First-principles data

In5AlP6 (P-4m2) | PET-OMat-S (machine-learned potential) (remark: without LO-TO splitting) | highest optical phonon frequency at Γ: 400 cm^-1
Sn4N4At3Br (Fmm2) | optB88-vdW (remark: doubtful: the gap is so narrow that the bands may be crossed or inverted) | calculated E_g: 0.06 eV
GaSc2N3 (I4/mmm) | DFT (r2SCAN) (remark: without LO-TO splitting) | highest optical phonon frequency at Γ: 674 cm^-1
ZnHg3S2Te2 (Amm2) | DFT (LDA) | Voigt–Reuss–Hill shear modulus: 15.00 GPa | VRH Young's modulus: 41.35 GPa | highest phonon frequency at q = 0 for the cell used in the calculation: 261.1 cm^-1 | VRH Poisson's ratio: 0.378 | longitudinal sound velocity v_l (polycrystalline): 3.200 km s⁻¹ | speed of sound (shear waves, polycrystal): 1.418 km s⁻¹
Ga2Pd3 (I4/mmm) | optB88-vdW (remark: doubtful: it includes the strain energy of another functional's geometry) | E_form: -0.52 eV per atom
ordered Mg0.6Zn0.4O (R-3m) | DFT (r2SCAN) | average volume per atom: 9.5 Å3/atom
Pb4S2SeTe (R3m) | DFT (LDA) (remark: doubtful: the gap is so narrow that the bands may be inverted) | average electron effective mass: 0.11 m₀
SiPtO4 (I41md) | SevenNet-l3i5 (machine-learned potential) | average volume per atom: 9.7 Å3/atom
Cu2PtLa (R3m), lattice fixed to that of LaNiCu2 | r2SCAN+rVV10 | density of states N(E) averaged over approximately E_F ± 0.2 eV: 0.395 states/eV per atom | ⟨v_F⟩: 4.819 10⁵ m/s
Ni2MnGd2 (Immm) | DFT (r2SCAN) | calculated E_g: 0.00 eV
chalcopyrite MgSiN2 | DFT-PBEsol | calculated minimum direct band gap: 3.573 eV [expt.: MgSiN2 (Pna21): smallest direct gap 6.35 eV (film, optical transmittance)]
Al2Te5 (I4/m) | DFT (LDA) | average high-frequency dielectric constant: 14.53 | mean long-wavelength refractive index: 3.812